rhombohedral Zn₄PtAu₂ (space group R3̄m) by r²SCAN → volume 16.2 Å³/atom
orthorhombic AuNaO₂ (space group Cmcm) by SevenNet-0 (machine-learned potential) → volume 15.9 Å³/atom
tetragonal Cu₂Mg₂La (space group I4/mmm) by GGA-PBEsol → volume 20.4 Å³/atom
L12 Pd₃Fe (space group Pm3̄m) by r2SCAN+rVV10 → volume 14.3 Å³/atom
rhombohedral SnCdN₂ (space group R3̄m) by r²SCAN → volume 12.7 Å³/atom
MgZn2SSe2 (space group I-4m2), +1% biaxial strain in the (100) plane by BEEF-vdW → volume 24.1 Å³/atom
monoclinic Ge₄Si₃C (space group Pm) by HSE → volume 18.6 Å³/atom
rhombohedral MoFeMn₂O₆ (space group R3) by GGA-PBEsol (remark: doubtful) → volume 10.0 Å³/atom
trigonal Ru₄S₃OCl₄ (space group P3m1) by rVV10 → volume 18.6 Å³/atom
cubic GaRuSr₂O₆ (space group Fm3̄m) by HSE12s (remark: not the ground state) → volume 11.6 Å³/atom
tetragonal TiBaN₂ (space group P4/nmm) by LDA → volume 15.2 Å³/atom
hexagonal InScS₂ (space group P6₃/mmc), -1.5% biaxial strain in the (0001) plane by N12 → volume 21.0 Å³/atom
tetragonal Ba₃SiS₅ (space group I4/mcm) by mBEEF → volume 27.7 Å³/atom [experiment: Ba3SiS5 (Pnma): volume 27.44 Å³/atom (diffraction)]
chalcopyrite MgSiN₂, +3% biaxial strain in the (001) plane by PET-OMAD-S (machine-learned potential) → volume 10.7 Å³/atom
trigonal Zn₃MgS₄ (space group P3m1) by BLYP → volume 21.9 Å³/atom
L12 Ru₃Nb (space group Pm3̄m) by optB88-vdW → volume 14.8 Å³/atom